DFT results

According to r2SCAN, of the electrons alone, at long wavelengths, BaSiF6 (R-3m) has a birefringence magnitude of 0.024 and a n of 1.477.

At the r2SCAN+rVV10 level, InSn2IBr4 (No. 140) (remark: or more) shows a heaviest principal electron mass of 50 m_e.

According to DFT-r2SCAN, zircon-type TbAsO4 (remark: 4f levels left out) has a theoretical band-gap energy of 4.8 eV.

At the rev-vdW-DF2 level, InSnSeCl (No. 31) shows a density of 5.18 g/cm3.

Experiment gives K3Bi2(AsO4)3 (C2/c) a volume of 15.38 Å³/atom (293 K, diffraction). At the DFT-r2SCAN level, K3Bi2(AsO4)3 (No. 15) shows an average volume per atom of 15 Å3/atom.

At the DFT-r2SCAN level, CaGaSn (P63/mmc) shows a solar absorptance α_s (flat surface) of 47 %, a plasmonic quality factor −ε_1/ε_2 at 633 nm of 0.00, a reflectivity at 633 nm of 58 %, a visible light transmission (VLT) at 10 nm film thickness of 14 %, a ΔR between polarizations at 633 nm of 8 points and an average interband ε_2 from 800 to 2500 nm of 7.9.

According to r2SCAN+rVV10, Li2AgBiSe3 (No. 2) has an average volume per atom of 23 Å3/atom.

At the phonons alone in r2SCAN, at 300 K level, Li3Cu2P2 (R-3m) shows an electron mean free path λ at 300 K (r2SCAN) of 20.7 nm.

At the DFT-r2SCAN level, Rb2ZrO3 (Cmcm) shows an electronic part of the relative permittivity (ε_el) of 3.02, a lowest zone-center optical phonon frequency of -16 1/cm and an ω_max(Γ) with LO–TO splitting of 751 1/cm.

According to DFT-r2SCAN, SrB2O4 (No. 60) has an electronic part of the relative permittivity (ε_el) of 2.67.

At the DFT-r2SCAN level, ScTi2O3 (No. 189) shows a density of 4.85 g/cm3, a cohesive energy per atom of 6.47 eV/atom and an electronic DOS g(E_F) of 0.34 per eV per atom.

As measured, RbIO2F2 (phase not stated) has a formation enthalpy of -875.3 kJ/mol (single crystal, 298 K). According to r2SCAN+rVV10, RbIO2F2 (No. 4) has a formation energy of -1.6 eV/atom.